## Li2NaTa3O9 (P-3m1)
DD-r²SCANH results
calculated band gap Eg: 4.47 eV

## W3Ti (Pmm2)
r2SCAN meta-GGA results
mean atomic volume: 16.1 Å³/atom

## Ba2V3O9 (P2_1, no. 4), (001)-plane biaxial strain: -1%
DFT (PBEsol) results
net magnetization: 0.07 μB/atom

## Nb4Rh4Sn3Sb (P-43m, no. 215), (111)-plane biaxial strain: +1%
r²SCAN+SOC results
calculated band gap Eg: 0.00 eV

## Ba3HfZrTiO9 (P3m1, no. 156), (0001)-plane biaxial strain: +2%
DFT (PBEsol) results
lowest q = 0 optical phonon frequency ν_opt (minus sign if imaginary): 74.82 cm⁻¹

## Cu3N (P6_322, no. 182)
optB88-vdW results
calculated band gap Eg: 0.00 eV
measured: Cu3N (phase not stated): optical gap = 1.48 eV (powder, direct gap, Cu second phase present)

## LiHg2GaTe4 (I-42m, no. 121)
revM06 results
calculated minimum direct band gap: 2.547 eV

## ScAuTe2 (R3m, no. 160)
r2SCAN meta-GGA results
mean atomic volume: 29.0 Å³/atom

## HfTiMoAu (P4mm)
r2SCAN meta-GGA results
calculated band gap Eg: 0.00 eV

## FeCoAl2 (Fm-3m, no. 225), under 5 GPa pressure
r2SCAN meta-GGA results
cell length a: 5.616 Å
calculated density: 6.327 g/cm3
mean nearest-neighbour distance: 2.432 Å
min. Fe–1NN distance: 2.432 Å
distance from Fe to its farthest first-shell neighbor: 2.432 Å
(V − V0)/V0: -2.372 %

## K2CaZnF6 (Fm-3m, no. 225)
HSE06 hybrid DFT results
lowest q = 0 optical phonon frequency ν_opt (minus sign if imaginary): -66.25 cm⁻¹

## marcasite-type RuAs2 (Pnnm, no. 58), uniaxial strain ε = +3% along [001]
r2SCAN meta-GGA results
cell length a: 5.384 Å
cell length b: 6.198 Å
c: 3.091 Å
calculated density: 8.078 g/cm3
mean nearest-neighbour distance: 2.456 Å
min. As–1NN distance: 2.456 Å
measured: RuAs2 (Pnnm): a = 5.41, b = 6.17 Å (on the paper's own axes); unstrained RuAs2 (loellingite, Pnnm): density = 8.364 g/cm³ (298 K)

## Ag2Al (Cmc2_1, no. 36)
HSE06 hybrid DFT results
formation energy from the elements: -0.04 eV/atom

## Bi2STeCl2 (P3m1, no. 156), uniaxial strain ε = +1% along [0001]
HSE06+D3 results
cell length a: 4.132 Å
c: 12.77 Å
calculated density: 5.706 g/cm3
mean nearest-neighbour distance: 2.872 Å
min. S–1NN distance: 2.728 Å
distance from S to its farthest first-shell neighbor: 2.728 Å

## PdPt5Cu2 (I4/mmm, no. 139)
DFT (PBEsol) results
density of electronic states g(E) within roughly 0.2 eV on either side of the Fermi level: 0.850 states/eV per atom

## TaAsO5 (P4/nmm, no. 129), -3.6% strain along [110], no Poisson relaxation
r2SCAN meta-GGA results
strain energy: 12.66 meV/atom
axial stress under uniaxial loading (tensile positive): -8.928 GPa